* Ti3Pt2Si3 in Cmcm: r2SCAN lattice constant a 3.811 Å, lattice constant b 10.07 Å, lattice constant c 12.53 Å
* Zr3Ti2Pt3 in No. 193: r2SCAN lattice constant a 8.116 Å, lattice constant c 5.156 Å
* ordered Sn0.3Ge0.4Si0.3 in No. 44, B incorporated on the Sn sublattice (site 2 of 3), sublattice concentration 1/9: r2SCAN lattice constant a 4.086 Å, lattice constant b 4.071 Å, lattice constant c 29.03 Å, mean distance from the doped site to its 4 nearest neighbours 2.107 Å, change in volume per atom -4.941 %
* Mg2RhCoSb2 in C2/c: r2SCAN lattice constant a 8.561 Å, lattice constant b 12.40 Å, lattice constant c 6.016 Å
* Ga6Ge5 in No. 167, Pb incorporated on the Ga sublattice, sublattice concentration 1/36: r2SCAN lattice constant a 11.57 Å, lattice constant c 11.61 Å, mean distance from the doped site to its 5 nearest neighbours 2.855 Å, change in volume per atom 1.413 %
* FeAl5 in I4/mcm: r2SCAN lattice constant a 6.238 Å, lattice constant c 9.523 Å
* MgNi2In in No. 123, Cu incorporated on the Mg sublattice, sublattice concentration 1/8: r2SCAN lattice constant a 4.183 Å, lattice constant c 3.244 Å, mean distance from the doped site to its 8 nearest neighbours 2.568 Å, change in volume per atom -1.236 %
* MnRhCoGe in No. 216, Ga incorporated on the Co sublattice, 25% Ga-doped: r2SCAN lattice constant a 5.966 Å, mean distance from the doped site to its 8 nearest neighbours 2.643 Å, change in volume per atom 3.738 %
* Fe6Co2N, (101)-oriented film, film thickness ~8 Å, plane indexed on the ordered lattice: PBEsol lattice constant a 5.508 Å, lattice constant b 8.290 Å, mean distance to the nearest neighbour 1.988 Å, height between the outermost atoms 6.780 Å
* Sb3AsS6, ultrathin sheet: PBEsol lattice constant a 3.736 Å, lattice constant b 9.942 Å, height between the outermost atoms 5.313 Å
* Sc3Ir2Ga3 in No. 157: r2SCAN lattice constant a 6.969 Å, lattice constant c 3.402 Å
* CaLaAuCu in No. 216: r2SCAN lattice constant a 7.290 Å
* Cd2Zn2S3Te in R3m, I substituting for Te, 1 in 4: r2SCAN lattice constant a 4.070 Å, lattice constant c 41.49 Å, mean distance from the doped site to its 4 nearest neighbours 2.983 Å, change in volume per atom 1.313 %
* Yb4Rh7Sb6 in No. 229: r2SCAN lattice constant a 8.719 Å; vs expt.: a = 8.652 Å (293 K, diffraction)
* chalcopyrite silver thiogallate, N incorporated on the S sublattice, sublattice concentration 1/16: PBEsol lattice constant a 5.594 Å, lattice constant c 10.36 Å, mean distance from the doped site to its 4 nearest neighbours 2.030 Å, change in volume per atom -3.266 %
* MnRuCoSn in No. 216: PBEsol lattice constant a 6.046 Å
* HgIn4As4Se in R3m, Pb substituting for In (site 2 of 4), 6.25% Pb: r2SCAN lattice constant a 4.344 Å, lattice constant c 53.33 Å, mean distance from the doped site to its 4 nearest neighbours 2.766 Å, change in volume per atom 1.198 %
* CaYAgIn in No. 216: r2SCAN lattice constant a 7.447 Å
* YRuIn3 in Pm-3m: r2SCAN lattice constant a 6.833 Å
* CrPt5As in P4/mmm, Pd substituting for Pt (12-fold site), 1 in 20: PBEsol lattice constant a 3.906 Å, lattice constant c 7.075 Å, mean distance from the doped site to its 12 nearest neighbours 2.751 Å, change in volume per atom -0.160 %
* TiMo7 in R-3m: r2SCAN lattice constant a 8.897 Å, lattice constant c 10.93 Å
* Mn3AuN in Pm-3m: r2SCAN (remark: not the ground state) lattice constant a 4.019 Å; vs expt.: a = 4.024 Å (Mn4N type, 298 K)
* Zr2WTi2C5 in R-3m, P substituting for C (next to 6 Ti), 1 in 20: r2SCAN lattice constant a 3.196 Å, lattice constant c 39.09 Å, mean distance from the doped site to its 6 nearest neighbours 2.346 Å, change in volume per atom 2.162 %
* wurtz-stannite MgCu2SiS4, Nb incorporated on the Cu sublattice, sublattice concentration 1/8: HSE06 lattice constant a 7.522 Å, lattice constant b 6.509 Å, lattice constant c 6.311 Å, mean distance from the doped site to its 4 nearest neighbours 2.519 Å, change in volume per atom 1.782 %
* La2SbSe, (11-20)-oriented film, approx. thickness: 9 Å, orientation: {110} (parent cubic basis): PBEsol lattice constant a 7.604 Å, lattice constant b 7.670 Å, mean distance to the nearest neighbour 3.009 Å, height between the outermost atoms 7.005 Å
* In5AlAs6 in No. 6, Si incorporated on the In sublattice (site 5 of 5), sublattice concentration 1/10: r2SCAN lattice constant a 7.368 Å, lattice constant b 4.254 Å, lattice constant c 10.37 Å, mean distance from the doped site to its 4 nearest neighbours 2.429 Å, change in volume per atom -1.328 %
* SrPt2B in No. 153, Ga incorporated on the B sublattice, sublattice concentration 1/9: r2SCAN lattice constant a 5.762 Å, lattice constant c 7.494 Å, mean distance from the doped site to its 4 nearest neighbours 2.437 Å, change in volume per atom 2.396 %
* La2FeIn8 in No. 123, Y incorporated on the La sublattice, sublattice concentration 1/8: r2SCAN (remark: not the ground state) lattice constant a 4.724 Å, lattice constant c 12.40 Å, mean distance from the doped site to its 13 nearest neighbours 3.336 Å, change in volume per atom -0.914 %
* alpha-cristobalite beryllium fluoride in No. 92, O incorporated on the F sublattice, sublattice concentration 1/16: r2SCAN lattice constant a 4.713 Å, lattice constant c 6.302 Å, mean distance from the doped site to its 2 nearest neighbours 1.610 Å, change in volume per atom 0.286 %
* TaWMo6 in No. 123: r2SCAN lattice constant a 4.482 Å, lattice constant c 6.335 Å
* chalcopyrite zinc tin arsenide, Co incorporated on the Zn sublattice, sublattice concentration 1/10: r2SCAN lattice constant a 5.852 Å, lattice constant c 11.75 Å, mean distance from the doped site to its 4 nearest neighbours 2.391 Å, change in volume per atom -0.465 %
* FeZrBr6 in No. 12, Cu incorporated on the Fe sublattice, sublattice concentration 1/4: rVV10 lattice constant a 6.615 Å, lattice constant b 11.38 Å, lattice constant c 6.280 Å, mean distance from the doped site to its 6 nearest neighbours 2.677 Å, change in volume per atom 0.379 %